Calculated properties

According to r2SCAN, Pt3Hg2Se2 (R-3m) has a formation enthalpy of -0.23 eV atom⁻¹. At the r2SCAN+U level, NiSi(BO3)2 (R-3) shows a D_calc of 4.20 g/cm³ and an E_hull (compound itself excluded from the hull) of 47 meV atom⁻¹. As measured, TeO3 (R-3c) has a density of 5.1 g/cm³. According to r2SCAN, TeO3 (C2/c) (nonmagnetic calculation) has a D_calc of 5.28 g/cm³ and an atomisation energy per atom of 3.37 eV atom⁻¹. At the r2SCAN level, MgCdSi (P63mc) shows a magnetic moment per atom of 0.00 μB/atom. At the r2SCAN level, HgCd2O3 (R-3m) shows a magnetic moment per atom of 0.00 μB/atom. According to r2SCAN+U+rVV10, YFeO2(AsO4) (P-1) has a largest local moment of 3.44 μ_B, a magnetisation μ0M of 0.00 T and an energetic preference for ferromagnetism over the lowest-lying alternative ordering of -33 meV per magnetic atom. At the r2SCAN+rVV10 level, Sn4As2Se (R-3m) shows a volume per atom of 25.8 A^3/atom. At the r2SCAN+rVV10 level, In2GeSe2 (R3m) shows a calculated VBM–CBM gap of 0.49 eV. At the r2SCAN+rVV10 level, GaSiSb (Pm) shows a D_calc of 4.74 g/cm³, an E_hull (compound itself excluded from the hull) of 42 meV atom⁻¹, an atomisation energy per atom of 3.64 eV atom⁻¹ and a DOS at the Fermi level of 0.02 per eV per atom. At the r2SCAN level, 6H-BaTiHO2 shows a D_calc of 5.41 g/cm³, an E_hull (compound itself excluded from the hull) of -4 meV atom⁻¹, an atomisation energy per atom of 5.42 eV atom⁻¹ and a DOS at the Fermi level of 0.19 per eV per atom. At the r2SCAN level, Sc3Fe3GaGe2 (P-62m) shows a volume per atom of 16.5 A^3/atom. At the r2SCAN+U level, the (112) surface of FePO4 (Cmcm) shows an ionization potential of 8.03 eV. At the r2SCAN+rVV10 level, KZr3F13(20-25) surface (R-3m) shows an E_surf of 0.38 J/m^2. According to r2SCAN, Ti2CrSn4 (Pbcm) has a largest local moment of 3.61 μ_B, a magnetisation μ0M of 0.00 T, a spin polarization ratio at the Fermi energy (absolute value) of 0.00 % and an energetic preference for ferromagnetism over the lowest-lying alternative ordering of -234 meV per magnetic atom. According to r2SCAN, Na2Si (P3121) has a formation enthalpy of 0.14 eV atom⁻¹. At the r2SCAN+rVV10 level, Mn4CN (P4122) shows a volume per atom of 11.2 A^3/atom. According to r2SCAN, Mn2Ga6P (P21212) has a volume per atom of 16.6 A^3/atom. Experiment gives Cr2ReO6 (P42/mnm) a volume of 10.22 Å³/atom (diffraction). According to r2SCANh, Cr2ReO6 (P42/mnm) has a volume per atom of 10.2 A^3/atom. According to r2SCAN+U, CoPd2ZrO6 (P1) has a formation enthalpy of -1.68 eV atom⁻¹. At the r2SCAN+D4 level, Bi2Sb2S3 (R-3m) shows a volume per atom of 28.0 A^3/atom. Measurements on WB2 (P6/mmm) find a volume of 8.03 Å³/atom (diffraction). According to r2SCAN, WB2 (Pnma) has a volume per atom of 9.3 A^3/atom. According to r2SCAN, ZrReO4 (I41md) has a formation enthalpy of -2.54 eV atom⁻¹. According to r2SCAN, BaIrTe3 (P63/mmc) has a calculated VBM–CBM gap of 0.00 eV. At the r2SCAN level, SrCoGe (I41md) shows a volume per atom of 22.8 A^3/atom. At the r2SCAN+U level, FeMoO3 (Pnma) (remark: the magnetic order is undecided) shows a magnetic moment per atom of 0.40 μB/atom. According to r2SCAN, NaBaV2O5 (P4/mmm) has an incompressibility of 117 GPa. According to r2SCAN, CaLaMnC2 (Pnma) has an incompressibility of 76 GPa. According to r2SCAN+rVV10, ZnInSbTe (R3m) has a modulus of rigidity (G) of 21 GPa and a modulus of elasticity in tension of 54 GPa. At the r2SCAN level, MoMn2C (C2/c) shows a volume per atom of 12.1 A^3/atom. According to r2SCAN, AuRuO2 (C2/m) has a magnetic moment per atom of 0.01 μB/atom. At the HSE06 level, Ca6BiO8 (Fm-3m) shows a calculated VBM–CBM gap of 0.00 eV. At the r2SCAN+rVV10 level, ZnBeTe2 (P4/nmm) shows a magnetic moment per atom of 0.00 μB/atom.